Calculated properties

formula	symmetry	system	method	remark	highest zone-center phonon [cm-1]	observed
MnCo$_3$Ga$_4$	P4/mmm	+3% uniaxial strain along [001], other dimensions held	DFT (r2SCAN)	without LO-TO splitting	240	-
CdSnBiSb	I2$_1$2$_1$2$_1$	-	PET-OMAD-S (machine-learned potential)	without LO-TO splitting	169	-
barium disulfide	Immm	-	DFT-PBEsol	without LO-TO splitting	470	BaS2 (C2/c): highest zone-centre phonon 474 cm⁻¹ (nanostructure, Raman)
AlGaO2Cl2	Pmm2	-	optB88-vdW	without LO-TO splitting	753	-
NbTiRuC	P$\bar{6}$m2	-	DFT-PBEsol	without LO-TO splitting	645	-
HfSeTe	P3m1	+3% biaxial strain in the (0001) plane, other dimensions held	optB88-vdW	without LO-TO splitting	178	-
Mg$_3$Y$_3$CuSi$_2$	P$\bar{6}$2m	-	PET-OMat-S (machine-learned potential)	without LO-TO splitting	297	-
LiMgIrSn	F$\bar{4}$3m	-	PET-OMAD-S (machine-learned potential)	without LO-TO splitting	355	-
ordered ZnS$_{0.25}$Te$_{0.75}$	C2/m	-	DFT-PBEsol	without LO-TO splitting	193	-
TaRuGe	P$\bar{6}$m2	-	hybrid DFT (HSE06)	without LO-TO splitting	277	-
GaAl4As5	Imm2	-	GFN1-xTB (tight binding)	without LO-TO splitting	352	-
ZnAgCu	P3m1	-	SevenNet-l3i5 (machine-learned potential)	without LO-TO splitting	210	-